Sc2In2AlN5 (scandium indium aluminum nitride) (No. 160) was studied in GGA-PBE, where its hole mass (harmonic mean over directions) equals 0.572 m_e.
Within rigid-ion Morse (force field), forsterite (Mg2SiO4) (Pnma) (-1.6% uniaxial strain along [100]) is found to have an energy relative to the unstrained cell of 1.239 meV/atom and a uniaxial stress, positive in tension of -2.383 GPa.
wurtzite magnesium oxide (No. 186) was studied in revPBE, where its formation energy equals -2.48 eV/atom. Measurements on MgO (Fm-3m) find a formation enthalpy of -601.7 kJ/mol, or -3.118 eV/atom (298 K, Kubaschewski thermochemical tables).
Within r²SCAN, YSc2In2N5 (yttrium scandium indium nitride) (No. 44) is found to have a formation energy of -1.19 eV/atom.
Within r²SCAN, Ti2Si3C5 (No. 156) (ε_[0001] = +0.5%, uniaxial) is found to have a mean electronic relative permittivity of 10.36 and a long-wavelength refractive index (mean over directions) of 3.219.
Within GGA-PBEsol, InGa2AlSb4 (indium gallium aluminum antimonide) (No. 160) (ε_[0001] = +3%, uniaxial) is found to have a volume of 30.8 Å³/atom.
Within GGA-PBE, MnPtSe2 (manganese platinum selenide) (No. 164) is found to have a volume of 18.7 Å³/atom.
HfZrTiN3 (hafnium zirconium titanium nitride) (No. 156) was studied in r2SCAN+rVV10 (remark: doubtful: it includes the strain energy of another functional's geometry), where its formation energy equals -2.04 eV/atom.
cupric oxide (CuO) (No. 186) was studied in GGA-PBE, where its bulk modulus equals 128 GPa.
scandium aluminate (ScAlO3) (No. 8) (-2.4% strain along the [100] axis, no transverse cell relaxation) was studied in r²SCAN, where its mean distance to the nearest neighbour equals 1.879 Å, its shortest distance from Al to its first shell of neighbours equals 1.777 Å and its longest distance from Al to its first shell of neighbours equals 2.021 Å.
La2BiSb3 (lanthanum bismuth antimonide) (No. 39) was studied in DFT-LDA (remark: doubtful: it includes the strain energy of another functional's geometry), where its formation energy equals -0.85 eV/atom.
Within r²SCAN, YScB2N4 (No. 8) is found to have a density of 3.587 g/cm³, a mean distance to the nearest neighbour of 1.661 Å, a lattice constant a of 12.12 Å, a lattice constant b of 2.857 Å, a lattice constant c of 6.380 Å and a β of the conventional cell of 117.6 °.